Computed values

With r2SCAN+rVV10, we obtain for Ac4Bi2O3 in P42/nnm a calculated bandgap energy of 0.00 eV.
Calculations on the (110) surface of Ba2Re2O9 in P212121 with DFT (PBEsol) yield a surface formation energy of 0.25 J/m².
Calculations on ordered Ta0.5Nb0.5Co3 in Fm-3m with r2SCAN meta-GGA yield a mean atomic volume of 11.9 Å3/atom.
With HSE06 hybrid DFT, we obtain for MgAl2SiAs4 in I-4 a calculated bandgap energy of 1.83 eV.
Experimentally, ZrW2O8 (P213) has an optical gap of 4.0 eV (at an unstated temperature). With r2SCAN meta-GGA, we obtain for ZrW2O8 in C2/m a calculated lowest direct bandgap of 3.70 eV.
Calculations on BaCu9Zn4 in I4/mcm with r2SCAN meta-GGA yield a mean atomic volume of 14.6 Å3/atom.
With r2SCAN+rVV10, we obtain for Cu3PS4 in Pmn21 a shear modulus of elasticity of 39 GPa and an E of 103 GPa.
In the lab, BiOF (E0_1 type, P4/nmm) shows a density of 9.1 g/cm³. With r2SCAN+D4, we obtain for BiOF (bismuth oxyfluoride) in Pnma a density ρ of 9.39 g/cm³.
Calculations on OF (oxygen monofluoride) in C2 with rev-vdW-DF2 yield a ΔEf of -0.21 eV atom⁻¹.
Calculations on SrMo2O7 in C2/c (temperature: 300) with Boltzmann equation in r2SCAN yield an average frequency-normalised phonon linewidth at 300 K (Boltzmann transport, r2SCAN) of 47.85 %.
Experimentally, BN (phase not stated) has a band gap of 6.4 eV (300 K, indirect). Calculations on BN (boron nitride) in P42/mnm with r2SCAN meta-GGA yield a calculated bandgap energy of 5.31 eV.
With r2SCAN meta-GGA, we obtain for cubic Laves phase UOs2 a total magnetic moment per atom of 0.67 μB per atom.
With r2SCAN meta-GGA, we obtain for schiavinatoite (NbBO4) (temperature: 300) a lattice thermal conductivity κL in the c direction at 300 K from the phonon BTE with the r2SCAN functional of 46.20 W m⁻¹ K⁻¹.
With r2SCAN0, we obtain for Hf2ZrO6 in C2/m a mean atomic volume of 14.4 Å3/atom.
Calculations on Cu11CoIn4S16 in P-4m2 with r2SCAN+rVV10 yield a bulk modulus B of 84 GPa.
With HSE06 hybrid DFT, we obtain for BaSr2O2(O2) in I4/mmm a mean atomic volume of 17.2 Å3/atom.
With r2SCAN+rVV10, we obtain for the (120) face of ZnBe3Se4 in Pmn21 a surface formation energy of 0.62 J/m².
With r2SCAN+rVV10, we obtain for ZnInNS in Pmn21 a mean atomic volume of 17.2 Å3/atom.
Calculations on ZnBeS2 in R3m (temperature: 300) with r2SCAN+rVV10 yield a highest principal lattice thermal conductivity (LTC) at 300 K from an r2SCAN phonon BTE calculation of 30.28 W m⁻¹ K⁻¹, a Tr(κL)/3 of the isotopically pure material at 300 K (BTE, r2SCAN functional) of 30.47 W m⁻¹ K⁻¹, a four-phonon scattering fraction for heat-carrying modes at 300 K from the Boltzmann transport equation with r2SCAN of 7.6 %, a mean free path above which phonons carry half of the heat at 300 K (Boltzmann transport, r²SCAN) of 128.0 nm, a r2SCAN phonon thermal conductivity in the a direction at 300 K from Boltzmann transport theory of 30.28 W m⁻¹ K⁻¹ and a κ_lat,b (300 K, BTE, r2SCAN) of 30.28 W m⁻¹ K⁻¹.
With r2SCAN meta-GGA, we obtain for the (2-1-11) face of ZrNb8 in P-31m a surface formation energy of 2.07 J/m².
In experiments on SnS (Pnma), the density is 5.08 g/cm³ (288 to 298 K). With r2SCAN+D4, we obtain for α-tin monosulfide a density ρ of 4.77 g/cm³ and a decomposition energy ΔEd (compound minus competing phases) of 34 meV atom⁻¹.
Calculations on InGaSe3S2 in Cc with TASK yield a calculated TASK lowest direct band gap minus fundamental band gap of 0.10 eV.
Calculations on CoPd2 in Immm with r2SCAN meta-GGA yield a total magnetic moment per atom of 0.91 μB per atom.
Calculations on Al2O3 (aluminum oxide) in Cmc21 with DD-RSH-CAM yield a calculated bandgap difference (lowest direct − fundamental, DD-RSH-CAM) of 0.00 eV.